Computed values

crystal & space group & system & method & remark & result & expt. \\
\hline
2H-YCuO2 & P63/mmc & Na substituting for Cu, 1 in 8 & DD-RSH-CAM & - & calculated widest gap near the Fermi level 4.791 eV; calculated gap between filled and empty levels 4.791 eV & undoped YCuO2 (phase not stated): optical gap 3.5 eV \\
CsAcS2 & R-3m & (11-20) surface, 6.6 Å film & PBEsol & - & ionization energy 3.76 eV & - \\
Ca2GaP3Pt7 & F222 & Se_P (4-fold site), 1 of 12 replaced & HSE06 & - & density of states within about 0.4 eV of the Fermi level 0.235 states/eV per atom & - \\
Mn3Nb2Pt & R-3m & Zn_Pt, 1 of 4 replaced & r²SCAN & - & substitution energy 0.99 eV & - \\
Hf3N7Ti2Zr2 & C2/m & - & HSE06 & - & density of states within about 0.4 eV of the Fermi level 0.333 states/eV per atom & - \\
CCr2Ga (11-20) surface & R-3m & film thickness 8.5 Å & PBEsol & - & net magnetic moment 0.57 μB/atom & - \\
OZn & Cm & - & PBEsol & - & volume 11.9 Å³/atom & OZn (P63mc): volume 11.90 Å³/atom (293 K, diffraction) \\
Al4BGaN6 & P3 & O_N (site 1 of 4), 1 of 18 replaced & HSE06 & doubtful: it includes the strain energy of another functional's geometry & substitution energy -0.10 eV & - \\